Calculated properties

[HISS] B₃GaN₄ (P3m1, No. 156): calculated E_g = 5.16 eV
[SevenNet-l3i5 (machine-learned potential)] Ag₂ScSi₂ (I4/mmm, No. 139): softest optical mode frequency at q = 0 (negative if unstable) = 57.11 cm⁻¹
[AM05] Ti3N4 (C2/m) (remark: doubtful: the gap is so narrow that the bands may be inverted): harmonic average of the effective mass of holes over crystal directions = 0.494 m_e
[PBEsol] Ga2AlAs2P (Cm): atomic volume = 21.8 Å^3/atom
[SG4] MoNb₂TaW₂ (Cmmm, No. 65) (remark: without LO-TO splitting): maximum zone-center phonon frequency (no LO-TO splitting) = 243 cm⁻¹
[r2SCAN] Hf₄N (Pm-3m, No. 221), uniaxial strain ∥ [001]: -0.75%: atomic volume = 18.2 Å^3/atom
[PBEsol] Y4HfRu (P4/mmm), on the lattice of Sc4HfRu: D(E) averaged from about 0.2 eV below to about 0.2 eV above E_F = 0.995 states/eV per atom, ħω_p (directional average) = 4.276 eV, ħω_p,ab = 4.608 eV, c-axis Drude plasma frequency = 3.520 eV, direction-averaged ρλ = 10.88 10⁻¹⁶ Ω m², resistivity–mean free path product in the basal plane = 9.124 10⁻¹⁶ Ω m²
[PBEsol] CsLiHfF6 (P312) (remark: without LO-TO splitting): maximum zone-center phonon frequency (no LO-TO splitting) = 577 cm⁻¹
[TM] SnGe5C2 (R3m), +1.5% biaxial strain in the (0001) plane: D(E) averaged from about 0.2 eV below to about 0.2 eV above E_F = 0.092 states/eV per atom
[r2SCAN] Sr3Ca3Pt3Ag2Au (C2), +1.2% biaxial strain in the (100) plane: length of lattice vector a = 9.907 Å, b = 11.32 Å, c-axis length = 6.212 Å, theoretical density = 7.163 g/cm^3, mean distance to the closest neighbouring atom = 2.962 Å, shortest Ag–X distance (X in the first shell) = 2.797 Å
[r2SCAN] InO₄Ta (C2/m, No. 12): heat of formation = -2.58 eV/atom
[HSEsol] Ca₂Rh₃Zn (R-3m, No. 166): calculated E_g = 0.00 eV
[DD-RSH-CAM] LuCoH6 (R-3m), +2.25% biaxial strain in the (0001) plane: calculated E_g^dir = 3.709 eV
[r2SCAN] CaCoCuLa (C2, No. 5): calculated E_g = 0.00 eV
[r2SCAN+D3(BJ)] In3Al2P5 (Imm2): heat of formation = -0.50 eV/atom
[HISS] C₄HfNbTi₂ (P4mm, No. 99): atomic volume = 10.8 Å^3/atom
[PBEsol] CuGaSSe (I2₁2₁2₁, No. 24): atomic volume = 19.8 Å^3/atom
[r2SCAN+SOC] Rb2CsKAg4Se4 (C2/m): calculated E_g^dir = 0.557 eV
[BLYP] Co₃Fe₂Pt (P4mm, No. 99): magnetic moment = 1.82 μ_B/atom
[PBEsol] Ga₂Se₆Zn₃ (R3, No. 146), uniaxial strain ∥ [0001]: +1%: atomic volume = 23.5 Å^3/atom
[LDA] C₂Pd (Pa-3, No. 205): atomic volume = 9.7 Å^3/atom
[HSE06] Ir₂ScTa (Pm, No. 6): heat of formation = -0.88 eV/atom
[PBEsol] ClSbSr₂ (R-3m, No. 166): harmonic average of the effective mass of holes over crystal directions = 0.430 m_e, Hill shear modulus = 13.55 GPa, aggregate Young's modulus Y (VRH) = 34.41 GPa, stiffness matrix element C11 = 49.99 GPa, stiffness matrix element C12 = 20.97 GPa
[HSE06] Mg2Cd4ZnS7 (R3m), on the lattice of Mg2Cd4ZnSe7: calculated E_g = 2.15 eV
[LDA] BeO (P4₂/mnm, No. 136), uniaxial strain ∥ [100]: +3%: atomic volume = 7.1 Å^3/atom; vs measured: unstrained BeO (P42/mnm): volume 6.97 Å³/atom (diffraction)
[r2SCAN] CsIrSe₂ (P6₃/mmc, No. 194): harmonic average of the effective mass of holes over crystal directions = 0.754 m_e
[HSE06] TiNbCu3Al3 (P4mm): atomic volume = 14.7 Å^3/atom
[HSE06] Bi₂Cs₂O₅ (P1, No. 1), uniaxial strain ∥ [100]: -2.25%: calculated E_g^dir = 2.468 eV
[r2SCAN] HgMg₃O₄ (Imm2, No. 44): atomic volume = 12.5 Å^3/atom
[HSE06+D3] ε-InSe, uniaxial strain ∥ [0001]: -3%: length of lattice vector a = 4.042 Å, c-axis length = 16.61 Å, theoretical density = 5.478 g/cm^3, mean distance to the closest neighbouring atom = 2.639 Å, shortest Se–X distance (X in the first shell) = 2.639 Å, longest Se–neighbour distance in the first coordination sphere = 2.639 Å; vs measured: unstrained InSe (P-6m2): a = 4.005, c = 16.64 Å (X-ray diffraction); unstrained InSe (phase not stated): density 5.55 g/cm³
[HSE06] Fe₂Mn (Cmcm, No. 63), biaxial ε_∥ = -1.2%, (100) plane: calculated E_g = 0.00 eV
[GFN1-xTB (tight binding)] AsB₅N₂P₂ (I-4m2, No. 119), under 7.5 GPa: calculated E_g = 2.23 eV